Calculated properties

GGA-PBE run on NaBaLaTe3 (Cmcm) finished: V/N = 36.9 Å3/atom
r²SCAN run on La3FeO6 (Cmc21, No. 36) finished: largest site-resolved magnetic moment = 3.62 Bohr magnetons, μ_0M_s = 0.37 T, energy gain of the FM state over the most stable alternative spin configuration = 1 meV per magnetic atom
HSE run on KYZnO3 (P63mc, No. 186) finished: magnetic moment per atom = 0.00 μB/atom
r²SCAN run on barium manganese arsenide (BaMn2As2) (I4/mmm, No. 139) finished: ΔH_f = -0.99 eV atom⁻¹
r2SCAN+U run on VClF (Pmma) finished: ΔH_f = -2.10 eV atom⁻¹
r²SCAN run on UTaN2 (P-6m2) finished: ρ_calc = 14.79 g/cc, atomization energy per atom = 7.12 eV atom⁻¹, total DOS at the Fermi energy = 0.324 per eV per atom
r²SCAN run on Y4Cu4O9 (R3m, No. 160) finished: V/N = 14.5 Å3/atom
HSE run on RbPaSe3 (P63/mmc) finished: calculated minimum direct band gap = 1.29 eV, calculated band gap including spin-orbit coupling = 1.28 eV
r2SCAN+rVV10 run on MgPtBr6 (Pnn2, No. 34) finished: magnetic moment per atom = 0.00 μB/atom
r²SCAN run on ZnCN2 (R-3m) finished: B_0 = 124 GPa
r²SCAN run on uranium(VI) oxide (UO3) (Pnma, No. 62), no spin finished: B_0 = 69 GPa
r²SCAN run on U5C2PS2 (R-3m) (remark: the magnetic order is undecided) finished: largest site-resolved magnetic moment = 2.19 Bohr magnetons, μ_0M_s = 0.67 T, magnitude of the spin polarisation of the Fermi-level density of states = 32 %, energy gain of the FM state over the most stable alternative spin configuration = 0.0 meV per magnetic atom
r²SCAN run on Mn2OCl4 (P-1, No. 2) finished: ΔH_f = -1.46 eV atom⁻¹
GGA-PBE run on KCaPS4 (P21) finished: ρ_calc = 2.16 g/cc, ΔE vs. competing phases = -46 meV/atom, atomization energy per atom = 3.79 eV atom⁻¹
r²SCAN run on Fr5Pb2F9 (I4/mmm) finished: ΔH_f = -2.69 eV atom⁻¹
r²SCAN run on Sr2NiSiO5 (P4/mmm) finished: magnetic moment per atom = 0.00 μB/atom
r²SCAN run on CDP (CsH2PO4) (Fdd2, No. 43) finished: calculated minimum direct band gap = 5.92 eV
GGA-PBEsol run on Ca2Be2ZrN4 (P21/c, No. 14), compare: mixture finished: DFT energy gap at the PBEsol level = 1.09 eV
HSE run on KMo2F7 (Fm-3m) finished: largest site-resolved magnetic moment = 1.71 Bohr magnetons, μ_0M_s = 0.00 T, energy gain of the FM state over the most stable alternative spin configuration = -135 meV per magnetic atom
DD-RSH-CAM with spin-orbit coupling run on Sr2BN2(N3) (P2/m, No. 10) finished: calculated band gap = 3.19 eV
r2SCAN+U run on NaCdCrF5 (Pmmm, No. 47) finished: ρ_calc = 3.25 g/cc, ΔE vs. competing phases = 240 meV/atom
r²SCAN run on ThTaO4Cl (P21/m) finished: ρ_calc = 7.60 g/cc, ΔE vs. competing phases = 31 meV/atom, atomization energy per atom = 7.10 eV atom⁻¹
r²SCAN run on Zr2Ga3 (Fdd2) finished: ρ_calc = 7.25 g/cc, ΔE vs. competing phases = -3 meV/atom, atomization energy per atom = 4.67 eV atom⁻¹, total DOS at the Fermi energy = 0.46 per eV per atom
r²SCAN run on UBN (Cmcm, No. 63) finished: V/N = 11.9 Å3/atom [experimental value: volume 11.75 Å³/atom (diffraction)]
r2SCAN+U run on Li3CrV2O6 (C2/m, No. 12) finished: ΔH_f = -2.46 eV atom⁻¹
G₀W₀@r2SCAN run on Cs5NaSe3 (Amm2, No. 38) finished: calculated difference between the direct and fundamental G0W0 band gaps without excitonic effects = 0.00 eV
r²SCAN run on LiSiBO4 (P1, No. 1) finished: ρ_calc = 2.77 g/cc, ΔE vs. competing phases = -6 meV/atom, atomization energy per atom = 6.17 eV atom⁻¹
r²SCAN run on CaLu4ON4 (I4/mmm) finished: calculated minimum direct band gap = 0.27 eV
GGA-PBE run on Y2FeGa6 (Fm-3m, No. 225) finished: ρ_calc = 6.56 g/cc, ΔE vs. competing phases = 15 meV/atom, atomization energy per atom = 3.73 eV atom⁻¹, total DOS at the Fermi energy = 0.52 per eV per atom
r2SCAN+rVV10 run on CaCdSi (P-62m, No. 189) finished: ρ_calc = 4.54 g/cc, ΔE vs. competing phases = -19 meV/atom, atomization energy per atom = 3.24 eV atom⁻¹, total DOS at the Fermi energy = 0.027 per eV per atom
r²SCAN run on YMg2Rh5Bi2 (R-3m, No. 166) finished: ρ_calc = 10.10 g/cc, atomization energy per atom = 4.40 eV atom⁻¹, total DOS at the Fermi energy = 0.54 per eV per atom
r2SCAN+U run on Na2FeO3 (Fdd2) finished: V/N = 10.6 Å3/atom